Calculated properties

formula & symmetry & system & method & remark & result & experimental value \\
\hline
CaSrHf$_{2}$O$_{6}$ & P4/mmm & P = 3 GPa & BLYP & - & calculated min. direct gap 4.042 eV & - \\
CsCl-type CoSi & Pm-3m & - & GGA-PBE & without LO-TO splitting & highest optical phonon frequency at Γ 265 cm⁻¹ & CoSi (B20 cubic, P213): highest zone-centre phonon = 423.4 cm⁻¹ (single crystal, 40 K, inelastic neutron scattering) \\
TaNb$_{3}$Se$_{6}$ & Pm & biaxially strained by +1% in the (001) plane & PET-OMat-S (machine-learned potential) & - & E$_{strained}$ − E$_{unstrained}$ 1.237 meV atom⁻¹; average in-plane stress (σ$_{xx}$ + σ$_{yy}$)/2 (tensile > 0) 0.919 GPa & - \\
Pb2Si3CGe4 & R3m & - & GGA-PBEsol & - & enthalpy of formation 0.48 eV/atom & - \\
SiC3 & Pmm2 & - & PBE0@PBE & - & calculated min. direct gap 2.256 eV & - \\
Ni$_{3}$Cu$_{3}$Sn$_{2}$ & Pmm2 & - & LDA & - & a-axis length 4.194 Å; unit-cell edge length b 5.294 Å; c 4.555 Å; crystal density 9.919 g/cm³; average nearest-neighbor distance 2.543 Å; min. Ni–1NN distance 2.556 Å & - \\
KLaNb2O6 & P4/mmm & +1% biaxial strain in the (100) plane, other dimensions held & GGA-PBE & - & density of electronic states g(E) within roughly 0.2 eV on either side of the Fermi level 0.302 states/eV per atom; E$_{strained}$ − E$_{unstrained}$ 3.260 meV atom⁻¹; average in-plane stress (σ$_{xx}$ + σ$_{yy}$)/2 (tensile > 0) 4.150 GPa & - \\
Cd$_{6}$Se$_{5}$Te & R3 & - & bond-order (force field) & - & mean atomic volume 28.5 Å^3/atom & - \\
AuIn$_{3}$ & P6$_{3}$/mmc & - & LDA (VWN) & - & density of electronic states g(E) within roughly 0.2 eV on either side of the Fermi level 0.412 states/eV per atom & - \\
cubic Ca$_{3}$PCl$_{3}$ & - & fixed Ca$_{3}$AsCl$_{3}$ cell & HSE06@PBE & - & calculated bandgap 2.95 eV & - \\
RuNiGe2 & P21 & +3% biaxial strain in the (010) plane, other dimensions held & GGA-PBE & - & calculated bandgap 0.00 eV & - \\
Mg$_{3}$ZnO$_{4}$ & P4/mmm & P = 20 GPa & GGA-PBEsol & - & static dielectric constant κ 9.4 & - \\
TaNbO5 & Pmc21 & +1.2% biaxial strain in the (010) plane & PET-MAD-S 1.6 (machine-learned potential) & - & E$_{strained}$ − E$_{unstrained}$ 1.320 meV atom⁻¹; average in-plane stress (σ$_{xx}$ + σ$_{yy}$)/2 (tensile > 0) 1.346 GPa & - \\
TaPdGe & P4/nmm & - & PET-MAD-S 1.6 (machine-learned potential) & - & shear modulus (VRH average) 19.62 GPa; Young's modulus (Voigt–Reuss–Hill average) 56.45 GPa; C$_{11}$ 167.3 GPa; C$_{12}$ 155.7 GPa; C$_{13}$ 109.3 GPa; C$_{33}$ 316.9 GPa & - \\
perovskite BaSnO$_{3}$ & - & - & GGA-PBE & without LO-TO splitting & highest optical phonon frequency at Γ 569 cm⁻¹ & highest zone-centre phonon = 723 cm⁻¹ (cubic perovskite, single crystal, LO3 mode, flux-grown, far-IR spectroscopy) \\
SrSi2 & P-3m1 & - & RPBE & - & mean atomic volume 24.5 Å^3/atom & SrSi2 (P4132): volume = 23.26 Å³/atom (diffraction) \\